Calculated properties

r2SCAN predicts that double perovskite NaLa2TaO6 has a mass density of 6.91 g/cm³, a decomposition energy (negative if stable) of -5 meV atom⁻¹ and an atomization energy per atom of 6.75 eV atom⁻¹.
DD-r2SCANH with spin-orbit coupling gives tetragonal AgGa5Se4S4 (#111) a calculated Eg of 1.8 eV.
r2SCAN with spin-orbit coupling gives orthorhombic CdGa4Sb4Se (#44) a conduction-band-edge spin splitting calculated with r²SCAN of 29 meV, a CBM k-linear spin-splitting strength (r2SCAN+SOC) of 3.02 eV Å, a Rashba contribution to the spin texture at the conduction band edge (r2SCAN) of 67 %, a fraction of the CBM spin texture along a single axis (r2SCAN) of 97 %, a r²SCAN-calculated overall uniaxial share of spin polarisation at the conduction band edge of 96 % and a valley splitting Δv of the valence band edge at the r²SCAN level of 0.000 meV.
r2SCAN0 gives BaMgO2 (P3121) an ε∞ of 3.13, a frequency of the lowest-lying optic mode at the zone centre of 88 1/cm and a top of the phonon spectrum at Γ with the LO–TO correction applied of 691 1/cm.
Boltzmann equation in r2SCAN gives rhombohedral Ti5Al2CN2 (#166) (remark: without scattering by electrons; metallic, and in good metals electrons carry most of the heat; the lattice part leaves out scattering by electrons, so may be too high) a ratio of largest to smallest principal lattice thermal conductivity at room temperature from the phonon Boltzmann equation at the r²SCAN level of 2.49, a minimum principal component of κph(300 K) from the BTE at the r²SCAN level of 13.56 W/m·K and an average κL (r2SCAN, 300 K) of 27.02 W/m·K.
r2SCAN, for the best-conducting or the mean polarisation gives FeB-type TiSi (Pnma) (wavelength: 633, thickness: 10) (remark: above a zero of ε1 at 0.28 eV that is too damped to count) a lowest plasmon energy (best-conducting or mean polarization) of 18.93 eV.
r2SCAN predicts that tetragonal MgBeTe2 (#122) has a mass density of 4.32 g/cm³, a decomposition energy (negative if stable) of 39 meV atom⁻¹ and an atomization energy per atom of 3.24 eV atom⁻¹.
r2SCAN predicts that the orthorhombic Ta8B11 (107) surface (#44) has a specific surface energy of 3.1 J/m².
HSE06 gives stannite Cu2HgSiTe4 (#121) a formation energy from the elements of -0.2 eV atom⁻¹.
r2SCAN predicts that tetragonal Fe4Ni5 (#139) has a maximum magnetic moment on an individual atom of 3.04 Bohr magnetons, a volume magnetization μ0M of 1.81 T, a magnitude of the spin polarisation of the Fermi-level density of states of 69 % and an energy gain of the FM state over the most stable alternative spin configuration of 74 meV per magnetic atom.
r2SCAN predicts that tetragonal ScTi2W (#123) (treated as non-magnetic) has a bulk elastic modulus of 111 GPa.
r2SCANh gives tetragonal AgMg2AlTe4 (#121) a calculated Eg of 2.9 eV.
r2SCAN predicts that tetragonal Zr4CuGe (#124) has a r2SCAN square-wire resistivity ρ (w = 8 nm, T = 300 K) of 71.0 micro-ohm cm.
HSE06 predicts that triclinic K2GeSe3 (#2) has a calculated Eg of 2.7 eV.
DD-RSH-CAM with spin-orbit coupling gives hexagonal YInO3 (yttrium indium oxide) (#185) a calculated DD-RSH-CAM Eg(min. direct) − Eg(fundamental) of 0.30 eV.
TASK predicts that defect chalcopyrite CdGa2S4 (I-4) has a calculated Eg,dir^TASK − Eg,fund^TASK of 0.00 eV.
HSE06 predicts that Sr3AlAs3 (Cmce) has a calculated Eg of 1.6 eV.
rev-vdW-DF2 gives orthorhombic Sr2O(CN2) (#72) a calculated Eg of 3.0 eV.
r2SCAN+rVV10 gives monoclinic BaAs2 (#7) an average volume per atom of 29 A^3/atom. Experiment gives it a volume of 28.99 Å³/atom (diffraction).
the Boltzmann equation for a metal (on r2SCAN's electron-phonon coupling, with PBEsol's spin-orbit correction) predicts that rhombohedral Rb2AuCd (#160) has a r2SCAN square-wire resistivity ρ (w = 8 nm, T = 300 K, any SOC correction included) of 38.3 micro-ohm cm, a τ_Drude(300 K) of 16.1 fs, a ratio of worst-direction to best-direction resistivity in r2SCAN, after any SOC correction of 1.90 and a r2SCAN electron-phonon resistivity at room temperature in the lowest-resistivity direction, including any SOC correction of 18.02 micro-ohm cm.
r2SCAN predicts that the orthorhombic ErNiSn4 (010) surface (#65) (treated as non-magnetic) has a specific surface energy of 0.8 J/m².
r2SCAN predicts that the (10-13) surface of ScHf2C3 (P-3m1) has a work function Φ of 3.8 eV.
r2SCAN gives Cu (Fm-3m) a formation energy from the elements of 0.0 eV atom⁻¹.
PBEsol predicts that monoclinic Li2ErCuBr6 (#5) (remark: 4f moments left out) has a magnetization M of 0.0 μB/atom.